Computed values

ZnInAlTe4 (I-4) by r2SCAN+rVV10 (remark: without LO-TO splitting) -> highest-frequency Γ mode without LO–TO splitting 316 1/cm
tetragonal Ba<sub>2</sub>ZnSe<sub>2</sub>F<sub>2</sub> (No. 115) by r2SCAN (remark: without LO-TO splitting) -> highest-frequency Γ mode without LO–TO splitting 288 1/cm
hexagonal SrSO<sub>4</sub> (No. 181) by r2SCAN (remark: without LO-TO splitting) -> highest-frequency Γ mode without LO–TO splitting 1156 1/cm [experiment: SrSO4 (Pnma): highest zone-centre phonon 1190 cm⁻¹ (295 K, Raman spectroscopy)]
triclinic CuMg<sub>2</sub>(AsO<sub>4</sub>)<sub>2</sub> (No. 2) by r2SCAN (remark: without LO-TO splitting) -> highest-frequency Γ mode without LO–TO splitting 895 1/cm
tetragonal Hf<sub>2</sub>Pt<sub>3</sub> (No. 139) by r2SCAN (remark: has imaginary modes; without LO-TO splitting) -> highest-frequency Γ mode without LO–TO splitting 171 1/cm
PbS2 (I4/mcm) by r2SCAN (remark: without LO-TO splitting) -> highest-frequency Γ mode without LO–TO splitting 497 1/cm
tetragonal Ba<sub>4</sub>GeP (No. 123) by r2SCAN (remark: without LO-TO splitting) -> highest-frequency Γ mode without LO–TO splitting 183 1/cm
monoclinic Ba(SCN)<sub>2</sub> (No. 15) by r2SCAN (remark: without LO-TO splitting) -> highest-frequency Γ mode without LO–TO splitting 2098 1/cm
monoclinic Sr<sub>2</sub>ZnPN (No. 11) by r2SCAN (remark: without LO-TO splitting) -> highest-frequency Γ mode without LO–TO splitting 594 1/cm
SrCoRuO6 (P312) by r2SCAN+U (remark: without LO-TO splitting) -> highest-frequency Γ mode without LO–TO splitting 728 1/cm
triclinic Sr<sub>5</sub>Mo<sub>2</sub>N<sub>7</sub> (No. 2) by r2SCAN (remark: without LO-TO splitting) -> highest-frequency Γ mode without LO–TO splitting 869 1/cm
α-Na3PO4 (P-421c) by r2SCAN (remark: without LO-TO splitting) -> highest-frequency Γ mode without LO–TO splitting 1099 1/cm
hexagonal CaHg<sub>2</sub> (No. 191) by r2SCAN (remark: without LO-TO splitting) -> highest-frequency Γ mode without LO–TO splitting 126 1/cm
rhombohedral SrLa<sub>3</sub>Mn<sub>3</sub>CrO<sub>12</sub> (No. 146) by r2SCAN+U (remark: without LO-TO splitting) -> highest-frequency Γ mode without LO–TO splitting 727 1/cm
PrCoSi (P4/nmm) by r2SCAN+rVV10 (remark: without LO-TO splitting) -> highest-frequency Γ mode without LO–TO splitting 358 1/cm
D023-ZrGa<sub>3</sub> by r2SCAN (remark: without LO-TO splitting) -> highest-frequency Γ mode without LO–TO splitting 244 1/cm
defect chalcopyrite ZnGa2Se4 (I-4) by r2SCAN (remark: without LO-TO splitting) -> highest-frequency Γ mode without LO–TO splitting 254 1/cm [experiment: highest zone-centre phonon 259 cm⁻¹ (room-temperature Raman)]
trigonal LiBaPO<sub>4</sub> (No. 159) by r2SCAN (remark: without LO-TO splitting) -> highest-frequency Γ mode without LO–TO splitting 1086 1/cm
orthorhombic LiB<sub>6</sub>C (No. 38) by r2SCAN (remark: without LO-TO splitting) -> highest-frequency Γ mode without LO–TO splitting 1501 1/cm
monoclinic SrBiO<sub>3</sub> (No. 15) by r2SCAN (remark: without LO-TO splitting) -> highest-frequency Γ mode without LO–TO splitting 571 1/cm
Zr2Pd2GaBi (I-42d) by r2SCAN (remark: without LO-TO splitting) -> highest-frequency Γ mode without LO–TO splitting 216 1/cm
Lu4Hf3O12 (P-1) by r2SCAN (remark: without LO-TO splitting) -> highest-frequency Γ mode without LO–TO splitting 742 1/cm
tetragonal Ag<sub>2</sub>ScAlTe<sub>4</sub> (No. 82) by r2SCAN+rVV10 (remark: without LO-TO splitting) -> highest-frequency Γ mode without LO–TO splitting 303 1/cm
Y2W2O7 (C2/m) by r2SCAN+U (remark: without LO-TO splitting) -> highest-frequency Γ mode without LO–TO splitting 788 1/cm
Cu4O3 (I41/amd) by r2SCAN (remark: without LO-TO splitting) -> highest-frequency Γ mode without LO–TO splitting 668 1/cm [experiment: Cu4O3 (I41/amd): highest zone-centre phonon 651 cm⁻¹ (film, micro-Raman)]
perovskite LaErO<sub>3</sub> by r2SCAN (remark: without LO-TO splitting) -> highest-frequency Γ mode without LO–TO splitting 630 1/cm
hexagonal RbCa(CO<sub>3</sub>)F (No. 189) by r2SCAN (remark: without LO-TO splitting) -> highest-frequency Γ mode without LO–TO splitting 1499 1/cm
monoclinic Ag<sub>2</sub>Ge<sub>3</sub>Te<sub>4</sub> (No. 12) by r2SCAN+rVV10 (remark: has imaginary modes; without LO-TO splitting) -> highest-frequency Γ mode without LO–TO splitting 170 1/cm
monoclinic BaMnV<sub>2</sub>O<sub>8</sub> (No. 12) by r2SCAN+U (remark: without LO-TO splitting) -> highest-frequency Γ mode without LO–TO splitting 953 1/cm
Rb2Li14Pb3O14 (Immm) by r2SCAN (remark: without LO-TO splitting) -> highest-frequency Γ mode without LO–TO splitting 685 1/cm
SiOF2 (Pbcm) by r2SCAN+rVV10 (remark: without LO-TO splitting) -> highest-frequency Γ mode without LO–TO splitting 1201 1/cm
monoclinic Zn(BF<sub>4</sub>)<sub>2</sub> (No. 12) by r2SCAN+rVV10 (remark: without LO-TO splitting) -> highest-frequency Γ mode without LO–TO splitting 1238 1/cm